Cu1 Ti3 (I4/mmm) / rev-vdW-DF2 / volume 15.3 Å³ per atom [expt.: Cu1 Ti3 (P4/mmm): volume 15.53 Å³/atom (diffraction)]